First-principles data

MACE-MPA-0 (machine-learned potential) predicts that tetragonal Hf₂CrZn [P4/mmm] has a lowest optical phonon at the zone centre (negative if imaginary) of 68.98 cm⁻¹.
r2SCAN predicts that monoclinic SnCdSSe [P2/m] ((001) in-plane biaxial strain of -1.6%) has a volume of 24 Å³ per atom.
SCAN+rVV10 gives rhombohedral CuScSeTe [R3m] a volume of 27 Å³ per atom.
PBEsol+SOC predicts that tetragonal Hf₃FeIr₂ [P4/mmm] ((001) in-plane biaxial strain of -2.4%) has a largest spin moment on one atom of 0.938 μB and a largest orbital moment on one atom, in size of 0.036 μB.
r2SCAN gives tetragonal HgGaC₄N₄S₄ [I4̄] a formation energy of 0.1 eV per atom.
r2SCAN predicts that tetragonal lanthanum tantalate [I4₁/a] (under 20 GPa pressure) has a hole mass (harmonic mean over directions) of 2.067 m_e.
r2SCAN gives η-AuSn₄ [Ccce] (under uniaxial strain of +3.6% in the [100] direction) a longest distance from Au to its first shell of neighbours of 2.921 Å and a mean transverse strain of -1.213 %.
r2SCAN gives SnPb5Se5Te [P2/m] (at 3 GPa) a volume of 28 Å³ per atom.
PET-MAD-S 1.6 (machine-learned potential) predicts that trigonal Hf₃NbC₂Si₂ [P3̄m1] (P3̄m1 ordering, 17% unlike pairs) has a bulk modulus of 160 GPa.
r2SCAN gives HfZr2TiN4 [C2] a formation energy of -1.9 eV per atom.
PET-OMat-S (machine-learned potential) predicts that V3MoAl2C2 [P3m1] has a shear modulus (Hill average) of 120.0 GPa, a Young's modulus (Hill average) of 290.9 GPa, an elastic constant C11 of 321.5 GPa, an elastic constant C12 of 74.45 GPa, an elastic constant C13 of 105.3 GPa and an elastic constant C33 of 299.6 GPa.
OFR2 gives monoclinic Hf₂Al₂C₃ [C2/m] a volume of 13 Å³ per atom.
r2SCAN predicts that rhombohedral MgLaPd₄In₂ [R3̄m] has a theoretical band gap of 0.0 eV.
HSE06+D3 predicts that orthorhombic ScSeF [Pmmn] has a theoretical smallest direct gap of 2.539 eV.
r2SCAN predicts that NiTi [P-3] (+2% biaxial strain in the (0001) plane) has a density of states within about 0.4 eV of the Fermi level of 1.134 states/eV per atom, an energy relative to the unstrained cell of 5.421 meV/atom and a mean in-plane stress, positive in tension of 3.064 GPa.
LDA predicts that trigonal HfTiSi₂C₄ [P3m1] has a mean electron effective mass of 0.60 electron masses.
PBEsol predicts that monoclinic Ca₄Ni₄Cd [C2/m] (remark: without LO-TO splitting) has a highest zone-center phonon frequency of 264 cm⁻¹.
TASK gives monoclinic Pb₂MgZnS₄ [Pm] a mean electron effective mass of 0.72 electron masses.
r2SCAN+SOC gives tetragonal CdSn₄S₂Te₃ [I4/mmm] (lattice fixed to that of PbSn₄S₂Te₃) a density of states within about 0.2 eV of the Fermi level of 0.213 states/eV per atom.
HSE06 gives cubic gadolinium stannate [Fd3̄m] (+3.6% shear, axes [110] and [001]) a theoretical band gap of 4.4 eV. Experiment gives unstrained Gd2Sn2O7 (Fd-3m) a band gap of 4.9 eV (experimental value quoted from Pei et al.).
optB88-vdW predicts that triclinic CsBH₂F₂ [P1] (remark: doubtful: it includes the strain energy of another functional's geometry) has an energy relative to the Imm2 order of -16.50 meV/atom.
PET-OMat-S (machine-learned potential) predicts that monoclinic Y₅O₇ [C2/m] (under uniaxial strain of +4.5% in the [010] direction) has an energy relative to the unstrained cell of 15.05 meV/atom and a uniaxial stress, positive in tension of 7.607 GPa.
HSE06 predicts that monoclinic Ag₂CuAu₉ [C2/m] ((100) in-plane biaxial strain of +1.5%) has a volume of 17 Å³ per atom.
r2SCAN gives monoclinic Ga₄AlBP₄Sb₂ [Cm] a formation energy of -0.3 eV per atom.
MACE-MPA-0 (machine-learned potential) gives rhombohedral Sn₃HgSTe₃ [R3m] (remark: without LO-TO splitting) a highest zone-center phonon frequency of 153 cm⁻¹.
MS1 predicts that orthorhombic Be₂Ag₄SiGeSe₈ [Amm2] has a volume of 23 Å³ per atom.
v2-sregTM predicts that monoclinic HfZrV₂Se₈ [P2/m] (under 4 GPa pressure) has a net magnetic moment of 0.2 μB per atom.
SevenNet-l3i5 (machine-learned potential) predicts that tetragonal Ta₂Ni₂AlIn [P4̄m2] has a bulk modulus of 132 GPa.
HSEsol predicts that C4H2N2O4 [P21/c] (at 6 GPa) has a theoretical band gap of 3.5 eV.
MACE-MPA-0 (machine-learned potential) gives tetragonal Y₄ScSb₅ [I4/m] an elastic constant C44 of 24.70 GPa, a Poisson's ratio (Hill average) of 0.248, a longitudinal speed of sound in a polycrystal of 4.312 km/s, a transverse speed of sound in a polycrystal of 2.496 km/s and an elastic Debye temperature of 268.0 K.
PBEsol gives MgZn3STe3 [Amm2] (-1% uniaxial strain along [100]) a hole mass (harmonic mean over directions) of 0.218 m_e, an energy relative to the unstrained cell of 0.529 meV/atom and a uniaxial stress, positive in tension of -0.583 GPa.
HSE06 gives rock-salt GaN [Fm-3m] a theoretical smallest direct gap of 4.097 eV. Experimentally, GaN (P63mc) has a band gap of 3.39 eV (bulk).